{"compound": "(100)-oriented GaCoFe surface", "space_group": "I4mm", "system": "5.7 Å film", "method": "BEEF-vdW", "net magnetic moment [μB/atom]": 1.24}
{"compound": "(010)-oriented Co5Ir surface", "space_group": "Cm", "system": "3.8 Å film", "method": "HSE06", "net magnetic moment [μB/atom]": 1.90}
{"compound": "GdGa2", "space_group": "P6/mmm", "method": "HSEsol", "net magnetic moment [μB/atom]": 2.42}
{"compound": "Nb2FeS6", "space_group": "C2/m", "method": "HSE06", "remark": "doubtful: the cells may be in different spin or electronic states, so their differences needn't come from the stated change", "net magnetic moment [μB/atom]": 0.26}
{"compound": "(001)-oriented Ni6CoHf2 surface", "space_group": "C2/m", "system": "11.9 Å film", "method": "r2SCAN", "net magnetic moment [μB/atom]": 0.29}
{"compound": "PbFe", "space_group": "P6/mmm", "method": "PBEsol", "net magnetic moment [μB/atom]": 1.12}
{"compound": "(001)-oriented SnGaMn surface", "space_group": "I4/mmm", "system": "18.3 Å film", "method": "PBEsol+SOC", "net magnetic moment [μB/atom]": 0.75}
{"compound": "CuCo3Al2", "space_group": "P4/mmm", "method": "optB86b-vdW", "net magnetic moment [μB/atom]": 0.13}
{"compound": "MoRu2Co", "space_group": "P-6m2", "system": "(11-20) surface, 6.7 Å film", "method": "PBEsol", "net magnetic moment [μB/atom]": 0.48}
{"compound": "(110)-oriented PtCo2 surface", "space_group": "I4/mmm", "system": "3.7 Å film", "method": "PBEsol", "net magnetic moment [μB/atom]": 1.45}
{"compound": "Ti2C", "system": "(100) film, about 10 Å thick, with Zr for the outermost Ti", "method": "rMS-RPBEl", "net magnetic moment [μB/atom]": 0.12}
{"compound": "Ga4Ti2Tb", "space_group": "I4/mmm", "method": "r2SCAN", "net magnetic moment [μB/atom]": 1.13}
{"compound": "(11-20)-oriented Ni5Pt3 surface", "space_group": "R3m", "system": "5.3 Å film", "method": "r2SCAN", "net magnetic moment [μB/atom]": 0.68}
{"compound": "Au3Pt", "system": "(11-20)-oriented film, about 7 Å thick ({110} on the underlying cubic axes), with Ni for the outermost Au", "method": "HSE06", "net magnetic moment [μB/atom]": 0.34}
{"compound": "Ni4CoFe5", "system": "(110)-oriented film, about 8 Å thick ({310} on the underlying tetragonal axes), with Pt for the outermost Fe", "method": "rev-vdW-DF2", "net magnetic moment [μB/atom]": 1.55}
{"compound": "NpTe", "space_group": "Pm-3m", "method": "PBEsol", "net magnetic moment [μB/atom]": 2.38}
{"compound": "VCl3", "space_group": "C2/m", "method": "HSE06+D3(BJ)", "net magnetic moment [μB/atom]": 0.50}
{"compound": "Ni2PdPt", "system": "(11-20)-oriented film, about 8 Å thick, with Zn for the outermost Pd", "method": "HSE06", "net magnetic moment [μB/atom]": 0.62}
{"compound": "SnMnSe4", "space_group": "C2/m", "system": "free-standing 2D crystal, 2 layers", "method": "rVV10", "net magnetic moment [μB/atom]": 0.46}
{"compound": "HfCo6Zn5", "system": "(010) film, about 12 Å thick ({110} on the underlying cubic axes), with In for the outermost Zn", "method": "WC", "remark": "doubtful", "net magnetic moment [μB/atom]": 0.12}
{"compound": "Au3FeCr2Hf3Si6", "space_group": "F222", "method": "SOGGA", "net magnetic moment [μB/atom]": 0.34}
{"compound": "quaternary Heusler CoFeMnSi", "method": "r²SCAN-L", "net magnetic moment [μB/atom]": 1.00, "expt.": "saturation moment per atom 0.925 μB (quaternary Heusler, Y-type (LiMgPdSn))"}
{"compound": "(11-20)-oriented Ga2Tb surface", "space_group": "P6/mmm", "system": "4.2 Å film", "method": "r2SCAN", "remark": "doubtful: the cell isn't fully relaxed", "net magnetic moment [μB/atom]": 2.12}
{"compound": "(110)-oriented HgMnK2Cl6 surface", "space_group": "P-1", "system": "10.8 Å film", "method": "HISS", "remark": "not the ground state", "net magnetic moment [μB/atom]": 0.50}
{"compound": "Ti6In2N", "system": "(111) film, about 10 Å thick (on the ordered crystal's own axes), with Fe for the outermost In", "method": "r2SCAN", "remark": "doubtful", "net magnetic moment [μB/atom]": 0.00}
{"compound": "Ni3Cu2Ag4", "space_group": "Cm", "method": "WC", "net magnetic moment [μB/atom]": 0.08}
{"compound": "CrSeBr", "space_group": "Pmmn", "system": "sheet, 1 layer", "method": "rVV10+SOC", "net magnetic moment [μB/atom]": 1.00}
{"compound": "(111)-oriented MnSb2 surface", "space_group": "Pa-3", "system": "3.7 Å film", "method": "r2SCAN", "net magnetic moment [μB/atom]": 0.98}
{"compound": "Co2MnTa", "space_group": "Fm-3m", "method": "PBEsol", "net magnetic moment [μB/atom]": 1.45}
{"compound": "(100)-oriented NiMnP surface", "space_group": "P4/nmm", "system": "8.4 Å film", "method": "PBEsol", "net magnetic moment [μB/atom]": 0.81}
{"compound": "(100)-oriented Co3RhMn4 surface", "space_group": "I4/mmm", "system": "8.1 Å film", "method": "PBEsol", "net magnetic moment [μB/atom]": 1.97}
{"compound": "orthorhombic VBaS3", "method": "HISS", "net magnetic moment [μB/atom]": 0.20}